Computed values

Compound & Space group & Case & Method & Calculated E$_{gap}$ [eV] & observed \\
\hline
Ag$_2$TlBiCl$_6$ & R3, #146 & +1% biaxial strain in the (0001) plane & vdW-DF3-opt1 & 2.4 & - \\
YCo2Ge2 & Fmmm & - & r2SCAN & 0.0 & - \\
ordered Ga$_{0.5}$Al$_{0.5}$N & P4/nmm, #129 & at 10 GPa & WC & 2.3 & - \\
HfZrPtSe$_6$ & P3m1, #156 & - & HSE06+D3(BJ) & 0.6 & - \\
V$_2$O$_5$ & Fdd2, #43 & - & DD-r²SCANH & 6.1 & V2O5 (orthorhombic Pmmn): optical gap 2.08 eV (powder, 300 K, UV-vis diffuse reflectance) \\
MnRu$_2$Al & R-3m, #166 & - & PBEsol+DMFT & 0.0 & - \\
WFe$_2$ & Fd-3m, #227 & - & HSE06 & 0.0 & - \\
NaInGeO4 & I-4 & - & DD-RSH-CAM & 6.6 & - \\
Fr$_2$AsOCl$_4$F & I4mm, #107 & -0.8% uniaxial strain along [001] & HSEsol & 3.4 & - \\
BaAl$_2$Zn$_2$ & I4/mmm, #139 & - & HSE06 & 0.0 & - \\
Cu$_2$InGaTe$_4$ & I-42m, #121 & - & SCAN & 0.2 & Cu2InGaTe4 (alloy, I-42d): band gap 1.27 eV (film, optical absorption) \\
Mg2Zn2S3Te & P3m1 & at 6 GPa & HSE06 & 1.2 & - \\
ullmannite-type IrBiS & - & - & HSE06 & 1.6 & - \\
CuCd$_2$GaSe$_4$ & I-42m, #121 & - & r²SCAN+SOC & 0.5 & - \\
matlockite PbFCl & - & - & vdW-DF3-opt1 & 3.4 & band gap 5.2 eV (single crystal, reflection spectroscopy) \\
wurtz-stannite Ag$_2$CdSiS$_4$ & - & +1.6% biaxial strain in the (010) plane, other dimensions held & B1WC & 2.0 & unstrained Ag2CdSiS4 (Pmn21): band gap 2.56 eV (powder, diffuse reflectance) \\